Simulation summary

rev-vdW-DF2 run on Ca₂CuO₃ (space group No. 71) finished: spin moment at the Cu site = 0.24 μB; vs measured: ordered moment = 0.1 μB (for Cu, approximate value)
PBEsol run on perovskite KCuF3 (space group I4/mcm) finished: spin moment at the Cu site = 0.56 μB; vs measured: ordered moment = 0.49 μB (for Cu)